- VFe₃ (space group I4/mmm, No. 139): r2SCAN (remark: doubtful: the cell is unstable against strain in DFT) elastic modulus C11 141.7 GPa, elastic modulus C12 272.6 GPa, elastic modulus C13 84.92 GPa, elastic modulus C33 289.2 GPa, elastic modulus C44 54.81 GPa
- CaAg2S2 (space group P-3m1), at 5 GPa: HSE06 V/N 19.5 Å^3/atom
- WMoAs₂Br₂ (space group P3m1, No. 156), (0001) plane strained biaxially by +1%: TASK effective mass of electrons 0.63 m0
- Ni₂AuIn (space group Pm3̄m, No. 221): PBEsol V/N 14.2 Å^3/atom
- MgAlBr₆ (space group Fm3̄m, No. 225): PBEsol formation energy per atom -1.02 eV atom⁻¹
- LuScO₃ (lutetium scandate) (space group R3c, No. 161): HSE06 modulus of rigidity (Hill average) 84.10 GPa, modulus of elasticity (Hill average) 216.5 GPa, elastic modulus C11 317.1 GPa, elastic modulus C12 147.9 GPa, elastic modulus C13 102.3 GPa, elastic modulus C33 223.3 GPa
- MnIrCoSn (space group F4̄3m, No. 216): MS0 magnetic moment 1.27 μB/atom
- Li₃N (lithium nitride) (space group P6/mmm, No. 191), (0001) plane strained biaxially by -1%: PBEsol static dielectric constant ε_0 10.8; vs observed: unstrained Li3N (P6/mmm): static permittivity = 6 (along c, infrared reflectivity)